Computed values

compound  symmetry  case  measured  theory  remark  formation energy [eV per atom]
Sc2PBi  R-3m  -  -  revPBE  doubtful: it includes the strain energy of another functional's geometry  -1.04
ordered GeTe0.5S1.5  C2  -  -  optB88-vdW  doubtful: it includes the strain energy of another functional's geometry  -0.34
gold copper tin antimonide Au3CuSn2Sb2  P2  2/2 SL  -  r²SCAN  -  -0.05
Ga3AlP2Sb2  Cm  -  -  rSCAN  doubtful: it includes the strain energy of another functional's geometry  -0.34
TaVNb2N4  Pmm2  1 + 1 superlattice  -  SCAN  doubtful: it includes the strain energy of another functional's geometry  -1.23
MgScAu6 intermetallic  P-3m1  2/2 SL  -  rev-vdW-DF2  doubtful: it includes the strain energy of another functional's geometry  -0.50
Ga2SeS  -  sheet  -  LDA  -  -0.63
Cs2Sn2IBr4Cl  P4/mmm  1/1 SL  -  PET-OMat-S (machine-learned potential)  -  -1.36
Hf3Ta3Ti2  Pmma  2 + 2 superlattice  -  MACE-MPA-0 (machine-learned potential)  -  0.12
Cs2Na2TeS  P21/m  2/2 SL  -  GGA-PBE  -  -1.04
tungsten rhenium molybdenum selenide W2ReMoSe8  P-6m2  1/1 SL  -  PBE+D3(BJ)  -  -0.47
gallium aluminum indium antimonide Ga2AlInSb4  Pmm2  2/2 SL  -  SevenNet-0 (machine-learned potential)  -  -0.14
B31 rhodium germanide  -  -  formation enthalpy = -113.8 kJ/mol (direct synthesis calorimetry)  RPBE  doubtful: it includes the strain energy of another functional's geometry  -0.49
Co2Ni2GeSi3  Pm  -  -  r²SCAN  doubtful: it includes the strain energy of another functional's geometry  -0.38
NaLaTiSnO6  P4/mmm  2/2 SL  -  GGA-PBEsol  -  -2.67
lithium thiogallate  P-3m1  -  -  PBE+D3  -  -1.03
GeSi2C3  P63mc  -  -  PET-OMat-S (machine-learned potential)  -  -0.04
AlGaNP  Pm  1/1 SL  -  LDA  doubtful: it includes the strain energy of another functional's geometry  -0.64
HfTiPdZn intermetallic  P4/mmm  2/2 SL  -  MACE-MPA-0 (machine-learned potential)  -  -0.36
Ba2Sr2TeSe3  P4/mmm  1/1 SL  -  GGA-PBE  -  -1.94
yttrium oxychloride  P4/nmm  -  formation enthalpy = -1005 kJ/mol (powder, 298 K, solution calorimetry in 4 N HCl)  LDA  -  -3.48
Li2TaNbN2Cl2  P3m1  2/2 SL  -  GGA-PBEsol  -  -0.95
Y3Si2F  P-4m2  -  -  GGA-PBEsol  -  -1.15
Ca2AsH  P4/mmm  -  -  GGA-PBEsol  -  -0.92
MnFeCoNi2 intermetallic  Pm  1/1 SL  -  MACE-MPA-0 (machine-learned potential)  -  0.01
In2GaP2Sb  P3m1  -  -  PET-OMat-S (machine-learned potential)  -  -0.14
PdPtCd4Zn2 intermetallic  Pmm2  1/1 SL  -  r²SCAN  -  -0.22
Y2In intermetallic  P63/mmc  -  -  vdW-DF2  doubtful: it includes the strain energy of another functional's geometry  -0.27
CsSnIClBr  Pmmm  3/3 SL  -  PET-OMat-S (machine-learned potential)  -  -1.34
KLaTi2O6  Pmm2  -  -  optB88-vdW  -  -3.57
ordered CdS0.5Se0.5  P63mc  -  -  GGA-PBEsol  -  -0.58
tetragonal lead titanate  P4mm  -  formation enthalpy = -1191 kJ/mol (single crystal, 298 K, Knudsen effusion mass spectrometry with DSC heat capacities)  MACE-MPA-0+D3(BJ) (machine-learned potential)  -  -2.51